{"compound": "KEuGeS4", "space_group": "No. 4", "method": "HSE06+D3", "remark": "without LO-TO splitting", "highest optical phonon frequency at Γ [cm-1]": 436}
{"compound": "tetragonal tungsten monoboride", "method": "DFT (PBE)", "atomic volume [Å³/atom]": 10.5, "expt.": "volume 10.27 Å³/atom (diffraction)"}
{"compound": "Cs2HgSe2", "space_group": "No. 55", "method": "DFT (PBEsol)", "ΔHf [eV per atom]": -0.87}
{"compound": "antifluorite sodium sulphide", "method": "HSE06 hybrid DFT", "unit-cell parameter a [angstrom]": 6.540, "expt.": "a = 6.539 Å (antifluorite)"}
{"compound": "kesterite-type copper zinc tin sulfide", "method": "revPBE", "unit-cell parameter a [angstrom]": 5.520, "unit-cell parameter c [angstrom]": 11.026, "expt.": "a = 5.432, c = 10.831 Å (295 K, neutron powder Rietveld refinement)"}
{"compound": "stannite-type CCoTS", "method": "rVV10", "remark": "without LO-TO splitting", "highest optical phonon frequency at Γ [cm-1]": 311}
{"compound": "brucite (magnesium dihydroxide)", "method": "B3LYP", "atomic volume [Å³/atom]": 8.6, "expt.": "volume 8.20 Å³/atom (diffraction)"}
{"compound": "B4C (boron carbide)", "space_group": "No. 8", "method": "r2SCAN0", "computed smallest direct gap [eV]": 4.98, "expt.": "B4C (R-3m): band gap 2.09 eV (boron carbide, exact stoichiometry not stated; later revised value)"}
{"compound": "MnP-type iridium monosilicide", "method": "RPBE", "unit-cell parameter a [angstrom]": 5.596, "unit-cell edge length b [angstrom]": 3.289, "unit-cell parameter c [angstrom]": 6.338, "expt.": "a = 5.546 Å (powder, on the paper's own axes)"}
{"compound": "Mg3Al2Si3O12", "space_group": "Ia-3d", "method": "PBEsol, at 300 K with vibrations, on the crystal relaxed again in that", "atomic volume [Å³/atom]": 9.6, "expt.": "volume 9.40 Å³/atom (diffraction)"}
{"compound": "Heusler Mn2VAl", "method": "LAK", "spin moment at the Mn site [Bohr magnetons]": 3.55, "spin moment at the V site [Bohr magnetons]": 2.23, "expt.": "ordered moment 1.5 μB (for Mn, give or take 0.3, by neutron diffraction), ordered moment 0.9 μB (for V, by neutron diffraction)"}
{"compound": "samarium orthoaluminate perovskite", "method": "HSE06 hybrid DFT", "atomic volume [Å³/atom]": 10.4, "expt.": "volume 10.46 Å³/atom (diffraction)"}
{"compound": "dimorphite (tetraarsenic trisulfide)", "space_group": "No. 62", "method": "DFT (PBE)", "unit-cell parameter a [angstrom]": 9.639, "unit-cell edge length b [angstrom]": 8.900, "unit-cell parameter c [angstrom]": 11.274, "expt.": "a = 11.21, b = 9.9, c = 6.58 Å (diffraction, on the paper's own axes)"}
{"compound": "EuCd2P2", "space_group": "No. 164", "method": "DFT (PBE)", "spin moment at the Eu site [Bohr magnetons]": 6.77}
{"compound": "BiO(IO3) (bismuth oxide iodate)", "space_group": "No. 29", "method": "r2SCAN meta-GGA", "ΔHf [eV per atom]": -0.79}
{"compound": "BaTi4O9", "space_group": "Pmmn", "method": "r2SCAN+D3", "atomic volume [Å³/atom]": 12.3}